| Compound | Space group | Case | measured | Functional | Volume [Å³/atom] |
|---|---|---|---|---|---|
| ordered Sn0.5Ge0.25Si0.25N | I-4, #82 | - | - | r2SCAN meta-GGA | 13.8 |
| Sr2Ni3 | P-3m1 | - | - | r2SCAN meta-GGA | 25.0 |
| B20 PtAl | P213 | - | - | r2SCAN meta-GGA | 14.5 |
| HfTi3C3Si | R3m, #160 | - | - | DFT (PBEsol) | 12.0 |
| MnFePtNi | Imm2 | - | - | DFT (PBEsol) | 12.1 |
| VPd3 | P63/mmc, #194 | (0001)-plane biaxial strain: -0.75% | unstrained VPd3 (I4/mmm): volume = 14.34 Å³/atom (diffraction) | DFT (PBEsol) | 13.9 |
| Fe2Pt3Ni2 | Cm, #8 | - | - | DFT (PBEsol) | 12.9 |
| Hf3GeO | Cmcm | -1.2% uniaxial strain along [100] | - | PET-OMAD-S (machine-learned potential) | 15.7 |
| PtNi8 | I4/mmm, #139 | without spin polarization | - | r2SCAN meta-GGA | 11.0 |
| CS2 | P42/mnm, #136 | under an applied pressure of 3 GPa | - | PET-MAD-S 1.6+D3(BJ) (machine-learned potential) | 20.4 |
| Zr2PdAu3Al2 | P3m1 | - | - | MACE-MPA-0 (machine-learned potential) | 18.3 |
| MgAt2 | I-42d | - | - | HSE06 hybrid DFT | 48.2 |
| ordered Pb2CdSe1.5Te1.5 | Cm, #8 | under an applied pressure of 1.5 GPa | - | MACE-MPA-0 (machine-learned potential) | 29.4 |
| Y2S3 | Ia-3, #206 | - | Y2S3 (P21/m): volume = 23.57 Å³/atom (293 K, diffraction) | MACE-MPA-0 (machine-learned potential) | 26.0 |
| ScAg3As2O8 | C2/m, #12 | (100)-plane biaxial strain: +2.4% | - | MACE-MPA-0 (machine-learned potential) | 14.6 |
| Ga3Al4P6As | R3m | +1.2% biaxial strain in the (0001) plane | - | DFT (PBEsol) | 21.0 |
| LaAuO2 | Pnnm | +1.5% biaxial strain in the (010) plane | - | DFT (PBEsol) | 16.9 |
| NiSe2 | C2/m, #12 | (001)-plane biaxial strain: +3.6% | unstrained NiSe2 (Pa-3): volume = 17.67 Å³/atom (diffraction) | PET-OMAD-S (machine-learned potential) | 17.7 |
| MoCuAl2 | P4/mmm, #123 | (100)-plane biaxial strain: -1.2% | - | DFT-LDA | 13.3 |
| ordered CuIn0.5Al0.5SSe | P1, #1 | under an applied pressure of 4.5 GPa | - | HSE06 hybrid DFT | 20.5 |
| Mg2LaTaO6 | R-3, #148 | - | - | r2SCAN+rVV10 | 12.8 |
| MgAgAlSe3 | Cm | -3% uniaxial strain along [010] | - | r2SCAN meta-GGA | 24.9 |
| MoTe2 | P-6m2, #187 | under an applied pressure of 2 GPa | MoTe2 (P63/mmc) at ambient pressure: volume = 24.96 Å³/atom (diffraction) | r2SCAN+rVV10 | 25.3 |
| Sc3Au2Al4 | C2/m, #12 | - | - | DFT (PBEsol) | 17.9 |